Calculated properties

crystal, space group, case, method, remark, result, lab value
(110)-oriented L10 MnGa surface, -, 3.8 Å thick film, r²SCAN, -, work function 4.35 eV, -
ordered In₀.₅Al₀.₅N, I4̄2d, -, HSE06@PBE, -, theoretical direct band gap 2.504 eV, "In0.5Al0.5N (alloy, wurtzite, P63mc): optical gap = 2.56 eV (film, sputtered on sapphire, degenerate n-type 10^20-10^21 cm-3, Burstein-Moss shifted)"
ordered InSb₀.₇₅As₀.₂₅, P4̄3m, "Inᵢ (q = 0) defect, 32-atom cell, μi = μi(pure element)", GGA-PBE, doubtful: it includes the strain energy of another functional's geometry, formation energy 1.36 eV, -
(100)-oriented orthorhombic PtGe surface, -, 8.7 Å thick film, GGA-PBE, -, surface formation energy 1.26 J m-2, -
(112̄0)-oriented HfWN₂ surface, P6̄m2, 7.4 Å thick film, PET-OMAD-S (machine-learned potential), -, surface formation energy 2.43 J m-2, -
In₂AlP₂Sb, Imm2, -, GGA-PBEsol, -, cell length a 4.191 angstrom; cell parameter along the b axis 4.235 angstrom; c-axis lattice parameter 17.87 angstrom; mass density 4.610 g cm⁻³; mean nearest-neighbour distance 2.527 angstrom; shortest interatomic distance d_min 2.433 angstrom, -
ZnIn₂Se₄, I4̄, "Hf_In defect (site 1 of 2), -1% equibiaxial strain parallel to (001), Hf doping level 10%", GGA-PBE, "doubtful: the moment doesn't fit the electron count, so bands are partly filled on this k-mesh", theoretical largest gap near EF 1.087 eV; theoretical HOMO-LUMO gap 0.000 eV, "undoped ZnIn2Se4 (defect chalcopyrite, I-4): band gap = 1.82 eV (298 K)"
ordered In₂S₂.₅Se₀.₅, C2, "Cd_In defect (site 2 of 2), 1 in every 16 substituted", r²SCAN, -, cell length a 11.55 angstrom; cell parameter along the b axis 6.642 angstrom; c-axis lattice parameter 7.159 angstrom; mean dopant–neighbour distance over the 6 closest atoms 2.701 angstrom; volume change per atom 0.170 %, -
ordered In₀.₂₅Ga₀.₇₅Se₀.₇₅S₀.₂₅, P3m1, "Cd_Ga defect (site 1 of 3), dopant: Cd, 3.7%", PBE+D3(BJ), -, cell length a 3.807 angstrom; c-axis lattice parameter 15.81 angstrom; mean dopant–neighbour distance over the 4 closest atoms 2.612 angstrom; volume change per atom 0.108 %, -
(001)-oriented B20 NiSi surface, P2₁3, 4.5 Å thick film, GGA-PBE, -, work function 4.72 eV, NiSi (Pnma): work function = 4.82 eV
BAlNP, R3m, "(11-20) surface, 9.5 Å film", PET-MAD-S 1.6 (machine-learned potential), -, surface formation energy 1.54 J m-2, -
(112̄0)-oriented RhCu surface, P6̄m2, 6.7 Å thick film, DFT-LDA, -, D(E) averaged from about 0.2 eV below to about 0.2 eV above EF 1.663 states/eV per atom, -
ordered PdTe₀.₂₅Se₁.₇₅, P3m1, -, GGA-PBEsol, -, cell volume per atom 19.8 Å³ per atom, -
W₃GeSi₅, Fmm2, -, GGA-PBEsol, doubtful: it includes the strain energy of another functional's geometry, formation energy -0.35 eV per atom, -
K₂AlBZrO₆, R3m, -, MACE-MPA-0 (machine-learned potential), -, shear modulus (VRH average) 20.88 GPa; Hill-averaged Young's modulus 53.75 GPa; maximum zone-centre phonon frequency ω_max of the modelled cell 1073 cm^-1; Poisson's ratio (Voigt–Reuss–Hill average) 0.287, -
CSi₅, C2/m, "B_Si defect (site 1 of 3), dopant: B, 2.5%", GGA-PBE, -, cell length a 6.179 angstrom; cell parameter along the b axis 10.87 angstrom; c-axis lattice parameter 6.143 angstrom; mean nearest-neighbor distance dNN of the dopant site 1.769 angstrom; volume change per atom -1.843 %, -
(112̄0)-oriented KHgAs surface, P6₃/mmc, 4.5 Å thick film, r²SCAN, -, theoretical direct band gap 1.391 eV, "bulk KHgAs (P63/mmc): band gap = 0.14 eV (single crystal, thermal activation fit of resistivity)"
Ga4SbAs2P, P-42m, -, LAK, -, me* 0.06 m₀, -
ordered Hg₀.₅Zn₀.₅O, Cmmm, -, PBE+D4, doubtful: it includes the strain energy of another functional's geometry, formation energy -0.81 eV per atom, -
SiC3, P-4m2, -, GGA-PBE, -, cell volume per atom 8.1 Å³ per atom, -
(010)-oriented marcasite CrSb₂ surface, -, 16.9 Å thick film, DFT-LDA, -, D(E) averaged from about 0.2 eV below to about 0.2 eV above EF 0.783 states/eV per atom; spin polarisation near the Fermi level -8.59 %; maximum site-projected spin moment 3.350 Bohr magnetons, -
Si, I4₁/amd, "V_Si (q = 0) defect, (001) biaxial strain ε = -0.8%, 32-atom cell, relative to the pure elements", GGA-PBEsol, -, formation energy 3.34 eV, Si (Fd-3m): vacancy formation energy = 3.6 eV (error 0.5 eV)
(010)-oriented In₂Al₂BAs₅ surface, Cm, 6.0 Å thick film, GGA-PBEsol, -, valence band maximum below the vacuum level 5.09 eV, -
Mn₂V₂O₇, C2/m, -, DFT-LDA, -, θD from elastic constants 495.8 K, -